{"formula": "C15 MgZn₂", "case": "started as Fd-3m", "measured": "MgZn2 (P63/mmc): volume = 16.23 Å³/atom (diffraction)", "xc": "GGA-PBEsol", "volume [Å³/atom]": 15.9}
{"formula": "orthorhombic ordered In₀.₅Ga₀.₅Sb", "sg": "No. 46", "xc": "GGA-PBE", "volume [Å³/atom]": 33.3}
{"formula": "B2 NiTi", "measured": "NiTi (P21/m): volume = 13.73 Å³/atom (diffraction)", "xc": "GGA-PBE", "volume [Å³/atom]": 13.6}
{"formula": "MgCdZn2O4", "sg": "P4mm", "xc": "r²SCAN+rVV10", "volume [Å³/atom]": 12.4}